Computed values

FH3KO3P (P2_1/c, No. 14) was studied in r2SCAN meta-GGA, where its elastic constant (C46) equals 0.6 GPa. Within r2SCAN meta-GGA, rock-salt ClLi is found to have an elastic constant (C11) of 60.7 GPa, an elastic constant (C12) of 21.9 GPa and an elastic constant (C44) of 27.4 GPa. Measurements on ClLi (Fm-3m) find a C11 of 49.27 GPa (B1, single crystal, 298 K, adiabatic), a C12 of 22.6 GPa (300 K) and a C44 of 24.6 GPa (NaCl structure, single crystal, 298 K, adiabatic, ultrasonic). Pt3Ti2Zr3 (P6_3/mcm, No. 193) was studied in r2SCAN meta-GGA, where its elastic constant (C11) equals 267 GPa, its elastic constant (C12) equals 122 GPa, its elastic constant (C13) equals 105 GPa, its elastic constant (C33) equals 266 GPa and its elastic constant (C44) equals 56.1 GPa. Within r2SCAN meta-GGA, Ba4Ge2O (P2_1/m, No. 11) (remark: elastically unstable) is found to have an elastic constant (C11) of 53.0 GPa, an elastic constant (C12) of 7.8 GPa, an elastic constant (C13) of 15.6 GPa, an elastic constant (C22) of 31.6 GPa, an elastic constant (C23) of 10.7 GPa and an elastic constant (C33) of 53.0 GPa. Within r2SCAN meta-GGA, AgIn3La4 (P4/mmm, No. 123) is found to have an elastic constant (C11) of 64.1 GPa, an elastic constant (C12) of 35.8 GPa, an elastic constant (C13) of 46.9 GPa, an elastic constant (C33) of 73.4 GPa, an elastic constant (C44) of 32.7 GPa and an elastic constant (C66) of 35.0 GPa. Within r2SCAN+rVV10, C14H6CuN7 (C222_1, No. 20) (remark: elastically unstable) is found to have an elastic constant (C11) of 16.6 GPa, an elastic constant (C12) of 8.8 GPa, an elastic constant (C13) of 11.8 GPa, an elastic constant (C22) of 11.9 GPa, an elastic constant (C23) of 4.8 GPa and an elastic constant (C33) of 18.1 GPa. C3H6BiI2NS2 (C2/c, No. 15) was studied in r2SCAN+rVV10, where its elastic constant (C44) equals 3.0 GPa, its elastic constant (C55) equals 7.6 GPa, its elastic constant (C66) equals 3.7 GPa, its elastic constant (C15) equals 3.3 GPa, its elastic constant (C25) equals 3.0 GPa and its elastic constant (C35) equals -1.7 GPa. AlLaPd2Zn (P4/nmm, No. 129) was studied in r2SCAN meta-GGA, where its elastic constant (C11) equals 128 GPa, its elastic constant (C12) equals 72.9 GPa, its elastic constant (C13) equals 93.1 GPa, its elastic constant (C33) equals 123 GPa, its elastic constant (C44) equals 21.3 GPa and its elastic constant (C66) equals 8.4 GPa. Within r2SCAN meta-GGA, Ca2La3Ru (Immm, No. 71) is found to have an elastic constant (C11) of 41.5 GPa, an elastic constant (C12) of 17.8 GPa, an elastic constant (C13) of 7.7 GPa, an elastic constant (C22) of 46.5 GPa, an elastic constant (C23) of 12.3 GPa and an elastic constant (C33) of 33.4 GPa. Y6PtS5 (C2/m) was studied in r2SCAN meta-GGA, where its elastic constant (C46) equals 18.8 GPa. Within r2SCAN+U, CrF6NaSr (P2_1/c, No. 14) is found to have an elastic constant (C11) of 88.9 GPa, an elastic constant (C12) of 47.7 GPa, an elastic constant (C13) of 33.3 GPa, an elastic constant (C22) of 92.9 GPa, an elastic constant (C23) of 41.2 GPa and an elastic constant (C33) of 72.7 GPa. Within r2SCAN+rVV10, Ca4Bi3 (I-43d) is found to have an elastic constant (C11) of 74.1 GPa, an elastic constant (C12) of 21.6 GPa and an elastic constant (C44) of 14.9 GPa.